Calculated properties

trigonal cesium tellurium bromide [P-3m1, no. 164] by DD-r2SCANH with spin-orbit coupling -> calculated band gap 3.22 eV; vs experiment: Cs2TeBr6 (Fm-3m): optical gap 2.68 eV (powder, UV-visible absorption)
tetragonal antimony(III) oxide [P4<sub>2</sub>/nmc, no. 137] by r2SCAN, of the electrons alone, at long wavelengths -> Δn 0.104, refr. index 2.340; vs experiment: Sb2O3 (valentinite): refractive index 2.35 (at 589 nm, orthorhombic); Sb2O3 (valentinite, Pccn): size of the birefringence 0.17 (single crystal)
orthorhombic In2 Na5 S2 [Cmcm, no. 63] by r2SCAN+rVV10, for the best-conducting or the mean polarisation (remark: above a zero of ε1 at 1.22 eV that is too damped to count) -> energy of the lowest-lying plasmon mode for the most conducting or the mean polarization 11.52 eV
rhombohedral thallium pyrovanadate [R-3m, no. 166] by DFT (r2SCAN) -> electron band mass 1.93 m0
cubic Pd1 Ru1 Sc2 [Fm-3m, no. 225] by DFT (r2SCAN) -> mean atomic volume 16.9 Å³/atom
VSbO4 [Pmn21] by DFT (PBEsol) -> magnetic moment per atom 0.00 μB/atom
hexagonal Cl2 Li1 Y1 [P6<sub>3</sub>/mmc, no. 194] by r2SCAN+rVV10 -> E<sub>f</sub> -1.84 eV atom⁻¹
tetragonal Cd1 Ge1 Hg1 Se4 [I-4, no. 82] by hybrid DFT (HSE06) -> calculated smallest direct gap 1.49 eV
monoclinic Bi1 C2 Na1 O6 [C2/c, no. 15] by hybrid DFT (HSE06) -> static dielectric constant κ 12.8
orthorhombic Al1 Mg1 Sb1 Te1 [Pmn2<sub>1</sub>, no. 31] by hybrid DFT (HSE06) -> calculated smallest direct gap 2.33 eV
LiGeBr3 [R-3] by DFT (PBEsol) -> calculated band gap 2.82 eV
tetragonal silver thiophosphate [I-42m, no. 121] by HSE06 with spin-orbit coupling -> calculated band gap 2.13 eV; vs experiment: Ag3PS4 (Pmn21): band gap 2.43 eV (powder, diffuse reflectance)
monoclinic As3 F1 Hg2 [C2/c, no. 15] by r2SCAN, of the electrons alone, at long wavelengths -> Δn 0.705, refr. index 3.293
orthorhombic ordered Cs<sub>2</sub>Te<sub>0.5</sub>S<sub>2.5</sub> [Pmn2<sub>1</sub>, no. 31] by r2SCAN+rVV10 -> magnetic moment per atom 0.00 μB/atom
hexagonal Ba1 Cu1 Si1 [P6<sub>3</sub>/mmc, no. 194] by r2SCAN+rVV10, for the best-conducting or the mean polarisation (remark: above a zero of ε1 at 0.89 eV that is too damped to count) -> energy of the lowest-lying plasmon mode for the most conducting or the mean polarization 2.75 eV
Li6NiCo2O6F3 [P21/c] by derived from harmonic phonons (r2SCAN+U, with PBEsol+U's Born charges) -> harmonic volumetric phonon heat capacity ρc_v at 298 K calculated with r²SCAN+U 3.82 MJ/(m³·K)